| formula | space group | system | method | remark | result | measured |
|---|---|---|---|---|---|---|
| RbSn2Sb3O12 | R-3, rhombohedral | - | MACE-MPA-0 (machine-learned potential) | - | volume 17.4 Å³/atom | - |
| NaLi2F3 | P21/m, monoclinic | - | PBEsol | doubtful | a-axis length 5.355 Å | - |
| sinoite (Si2N2O) | - | (001) in-plane biaxial strain of -2.4%, no out-of-plane cell relaxation | r2SCAN | - | electron effective mass 0.46 mₑ | - |
| NaHZnSiO4 | P212121, orthorhombic | +2.25% (100) biaxial strain | HSE06@PBE | - | theoretical bandgap 5.31 eV | - |
| HfTaSiGe | Pmmm, orthorhombic | - | PET-OMAD-S (machine-learned potential) | - | formation enthalpy -0.37 eV per atom | - |
| In2GaAs3 | P63mc, hexagonal | -1% (0001) biaxial strain | PBE | - | volume 27.3 Å³/atom | - |
| TiTaSiGe | Pmmm | -2% uniaxial strain along [100] | AM05 | - | density of states N(E) averaged over approximately EF ± 0.2 eV 0.474 states/eV per atom | - |
| NiZrF6 | Fm-3m, cubic | - | RPBE | - | magnetic moment per atom 0.25 Bohr magnetons per atom | - |
| ordered Cd0.25Zn0.75O | Amm2, orthorhombic | - | PBE | doubtful: the gap is so narrow that the bands may be inverted | electron effective mass 0.06 mₑ | - |
| Sn3Se2Te | P-3m1, trigonal | +1.5% (0001) biaxial strain | rSCAN | - | volume 29.2 Å³/atom | - |
| ordered Sc0.75In0.25N | P21/m, monoclinic | - | PBE0 | - | theoretical bandgap 2.62 eV | - |
| LiAgH2O2 | Pm, monoclinic | - | revPBE | - | theoretical bandgap 0.20 eV | - |
| Li2NiW2O8 | P-1, triclinic | -1.5% (010) biaxial strain | HSE06 | - | largest atomic spin magnetic moment 1.715 Bohr magnetons | Li2NiW2O8 (P-1): ordered moment = 1.8 μB (for Ni, at 1.5 K, by neutron diffraction, on a powder) |
| Be3CdO4 | I-42m, tetragonal | fixed Be3MgO4 cell | PBE | doubtful | hole effective mass mh* harmonically averaged over directions 1.108 mₑ | - |
| TiAl2 | Cmmm, orthorhombic | - | EAM (force field) | - | VRH shear modulus G 21.49 GPa; E_VRH 56.81 GPa | - |
| ordered PbZr0.5Ti0.5O3 | Amm2, orthorhombic | +3% (001) biaxial strain | PBEsol | - | volume 14.1 Å³/atom | - |
| Ni3Ag | Fm-3m, cubic | - | PET-OMat-S (machine-learned potential) | - | wavenumber of the lowest-lying optical phonon at the Brillouin zone centre (negative if imaginary) 165.8 1/cm | - |
| ordered Sn0.25Ge0.75Se0.625Te0.375 | Pm, monoclinic | - | r2SCAN+rVV10 | - | hole effective mass mh* harmonically averaged over directions 0.312 mₑ | - |
| MgInAlO4 | Imma, orthorhombic | +1% strain applied along the [001] axis | SevenNet-0+D3(BJ) (machine-learned potential) | - | volume 11.3 Å³/atom | - |
| mullite-type Bi2Al4O9 | - | -2.25% (001) biaxial strain | PET-OMat-S+D3(BJ) (machine-learned potential) | - | total energy per atom referenced to zero strain 10.13 meV/atom; mean in-plane stress σ∥ (positive = tensile) -6.165 GPa | - |
| CdI2-type FeBr2 | - | - | LDA | - | theoretical bandgap 0.00 eV | - |
| B2 NiAl | Pm-3m | -1.5% biaxial strain in the (001) plane | PBEsol | - | density of states N(E) averaged over approximately EF ± 0.2 eV 0.410 states/eV per atom; mean magnitude of the group velocity on the Fermi surface 7.364 10⁵ m/s; mean in-plane stress σ∥ (positive = tensile) -1.841 GPa | - |
| ordered In0.5Ga0.5Te | I4/mcm, tetragonal | - | PET-OMAD-S (machine-learned potential) | - | volume 28.4 Å³/atom | - |
| TaRuCN | P4/mmm, tetragonal | - | PBE | - | formation enthalpy -0.02 eV per atom | - |
| ordered Si0.5Ge0.5 | R3m, rhombohedral | +2.4% (0001) biaxial strain | Tersoff (force field) | - | total energy per atom referenced to zero strain 14.65 meV/atom; mean in-plane stress σ∥ (positive = tensile) 4.439 GPa | - |
| WTiO4 | Cmmm, orthorhombic | +2% strain applied along the [010] axis | PET-MAD-S 1.6 (machine-learned potential) | - | volume 10.9 Å³/atom | - |
| LiAg2Ge | Fm-3m | on the lattice of LiAg2In | r2SCAN | - | wavenumber of the lowest-lying optical phonon at the Brillouin zone centre (negative if imaginary) 64.50 1/cm | - |
| NiPt | Pm-3m, cubic | - | PBEsol | - | formation enthalpy -0.01 eV per atom | NiPt (P4/mmm): formation enthalpy = -19 kJ/mol, or -0.096 eV/atom (298 K, calorimetry) |
| Mo2V2S7Se | Pm | - | r2SCAN+rVV10 | - | density of states N(E) averaged over approximately EF ± 0.4 eV 0.181 states/eV per atom; spin polarization near EF -38.94 %; largest atomic spin magnetic moment 0.968 Bohr magnetons | - |
| PtCoO2 | R-3m | - | vdW-DF | - | volume 11.0 Å³/atom | - |
| Mo2Se3Te | P-3m1 | - | LDA | - | electron effective mass 0.66 mₑ | - |
| antifluorite Mg2Si | - | - | HSE06@PBE | - | theoretical bandgap 0.61 eV | band gap = 0.78 eV (0 K) |